{"formula": "Zn2SSe", "sg": "R3m", "case": "Ga substituting for Zn (next to 3 S and 1 Se), 1 in 14", "xc": "DFT-PBEsol", "calculated widest gap near the Fermi level [eV]": 0.968, "calculated gap between filled and empty levels [eV]": 0.000}
{"formula": "strontium hydride bromide (SrHBr)", "sg": "P4/nmm", "case": "substitutional tellurium on the bromine site, sublattice concentration 1/16", "xc": "rVV10", "calculated widest gap near the Fermi level [eV]": 2.762, "calculated gap between filled and empty levels [eV]": 0.372}
{"formula": "ordered Ge₀.₅Si₂.₅N₄", "sg": "I4̄", "case": "neutral missing silicon atom (site 2 of 2), 28-atom supercell", "xc": "DFT-PBEsol", "calculated widest gap near the Fermi level [eV]": 2.547, "calculated gap between filled and empty levels [eV]": 0.000}
{"formula": "HT-clinoenstatite magnesium metasilicate", "case": "substitutional gold on the magnesium site (site 2 of 2), sublattice concentration 1/8", "xc": "HSE06@PBE", "calculated widest gap near the Fermi level [eV]": 2.142, "calculated gap between filled and empty levels [eV]": 2.095, "net spin moment of the cell [μB]": 1, "largest spin moment on one atom [μB]": 0.544, "lab value": "undoped MgSiO3 (enstatite, Pbca): band gap 8.8 eV (300 K, normal-incidence specular reflectance)"}
{"formula": "ordered GaP₀.₂As₀.₈", "sg": "Cm", "case": "neutral missing arsenic atom (site 1 of 4), 30-atom supercell", "xc": "PBEsol+D3(BJ)", "calculated widest gap near the Fermi level [eV]": 0.239, "calculated gap between filled and empty levels [eV]": 0.000, "lab value": "undoped GaP0.2As0.8 (alloy, F-43m): band gap 1.65 eV (300 K, direct, electroreflectance)"}
{"formula": "Mo4SSe7", "sg": "P3m1", "case": "neutral Se vacancy (site 1 of 7), 36-atom cell", "xc": "HSE06@PBE", "calculated widest gap near the Fermi level [eV]": 0.858, "calculated gap between filled and empty levels [eV]": 0.858}
{"formula": "ordered Al₀.₇₅In₀.₂₅Sb", "sg": "P4̄3m", "xc": "DFT (LDA)", "calculated widest gap near the Fermi level [eV]": 0.907, "calculated gap between filled and empty levels [eV]": 0.907}
{"formula": "Al₂MnTe₄", "sg": "I4̄2m", "case": "substitutional lead on the aluminum site, sublattice concentration 1/8", "xc": "DFT-HSE06", "remark": "doubtful: a missing or small moment may come from starting with too little spin, or none", "calculated widest gap near the Fermi level [eV]": 0.725, "calculated gap between filled and empty levels [eV]": 0.000, "net spin moment of the cell [μB]": 0.000}
{"formula": "Mg₂Cs₂Br₃I₃", "sg": "P6̄m2", "xc": "PBE0", "calculated widest gap near the Fermi level [eV]": 5.411, "calculated gap between filled and empty levels [eV]": 5.411}
{"formula": "BaSr2Ti3O9", "sg": "P-3m1", "xc": "DFT-HSE06", "calculated widest gap near the Fermi level [eV]": 3.324, "calculated gap between filled and empty levels [eV]": 3.324}
{"formula": "InAl₅P₃As₃", "sg": "Cm", "case": "substitutional silicon on the arsenic site (site 2 of 2), doped with 16.7% silicon", "xc": "DFT-PBE", "calculated widest gap near the Fermi level [eV]": 0.775, "calculated gap between filled and empty levels [eV]": 0.000}
{"formula": "SnGeSiN₄", "sg": "Pm", "case": "substitutional carbon on the nitrogen site (site 8 of 8), doped with 12.5% carbon", "xc": "HSE06@PBE", "remark": "doubtful", "calculated widest gap near the Fermi level [eV]": 1.839}
{"formula": "wurtzite zinc(II) sulfide", "xc": "DFT-PBE", "calculated widest gap near the Fermi level [eV]": 2.077, "calculated gap between filled and empty levels [eV]": 2.077, "lab value": "band gap 3.91 eV (2H, 2 K, gap at Gamma)"}
{"formula": "InGaO2", "case": "Cd substituting for In in a sheet, 25% Cd", "xc": "DFT-HSE06", "remark": "doubtful: differences from other cells or methods may come from unequal k-meshes, smearings or other settings", "calculated widest gap near the Fermi level [eV]": 0.963, "net spin moment of the cell [μB]": 0.500, "largest spin moment on one atom [μB]": 0.162}
{"formula": "sillimanite (Al₂SiO₅)", "case": "neutral missing aluminum atom (4-fold site), 32-atom supercell", "xc": "HSE06+D3(BJ)", "calculated widest gap near the Fermi level [eV]": 4.052, "calculated gap between filled and empty levels [eV]": 2.377, "net spin moment of the cell [μB]": 3, "largest spin moment on one atom [μB]": 0.742, "lab value": "undoped Al2SiO5 (Pnma): band gap 9.1 eV (single crystal, XPS valence edge plus core-level electron energy loss onset)"}
{"formula": "Na3As-type trilithium phosphide", "case": "+2% biaxial strain in the (0001) plane", "xc": "DFT-HSE06", "calculated widest gap near the Fermi level [eV]": 1.444, "calculated gap between filled and empty levels [eV]": 1.444}
{"formula": "monoclinic GaInO₃", "case": "substitutional zinc on the gallium site, doped with 25% zinc", "xc": "r²SCAN0", "calculated widest gap near the Fermi level [eV]": 2.285, "calculated gap between filled and empty levels [eV]": 1.586, "net spin moment of the cell [μB]": 1, "largest spin moment on one atom [μB]": 0.658, "lab value": "undoped GaInO3 (β-Ga2O3 type, C2/m): band gap 3.3 eV (approximate)"}
{"formula": "aluminium antimonide (AlSb)", "sg": "P3m1", "case": "+2.25% biaxial strain in the (0001) plane", "xc": "r²SCANh", "calculated widest gap near the Fermi level [eV]": 1.513, "calculated gap between filled and empty levels [eV]": 1.513, "lab value": "unstrained AlSb (F-43m): band gap 1.62 eV (300 K)"}
{"formula": "fergusonite lanthanum orthoniobate", "sg": "C2/c", "xc": "HSE06@PBE", "calculated widest gap near the Fermi level [eV]": 6.213, "calculated gap between filled and empty levels [eV]": 6.213, "lab value": "band gap 4.35 eV (monoclinic fergusonite, powder, UV-vis diffuse reflectance)"}
{"formula": "ordered WS₁.₅Se₀.₅", "sg": "P3̄m1", "xc": "PBE+D3(BJ)", "calculated widest gap near the Fermi level [eV]": 0.708, "calculated gap between filled and empty levels [eV]": 0.708}
{"formula": "ordered WSe₀.₂₅S₁.₇₅", "sg": "Cm", "case": "neutral missing sulfur atom (site 3 of 7), 24-atom supercell", "xc": "HSE06@PBE", "calculated widest gap near the Fermi level [eV]": 0.855, "calculated gap between filled and empty levels [eV]": 0.855}
{"formula": "WMoS3Se", "sg": "P3m1", "case": "neutral S vacancy (site 3 of 6), 36-atom cell", "xc": "PBE+D3(BJ)", "calculated widest gap near the Fermi level [eV]": 0.274, "calculated gap between filled and empty levels [eV]": 0.111}
{"formula": "aluminium phosphide (AlP)", "sg": "I4̄m2", "case": "-2% biaxial strain in the (001) plane", "xc": "PBE+D3(BJ)", "calculated widest gap near the Fermi level [eV]": 1.490, "calculated gap between filled and empty levels [eV]": 1.490, "lab value": "unstrained AlP (zincblende, F-43m): band gap 2.45 eV (298 K, indirect)"}
{"formula": "Mg₃H₂Cl₄", "sg": "I4/mmm", "case": "neutral missing magnesium atom (6-fold site), 36-atom supercell", "xc": "PBE0@PBE", "remark": "doubtful", "calculated widest gap near the Fermi level [eV]": 3.859}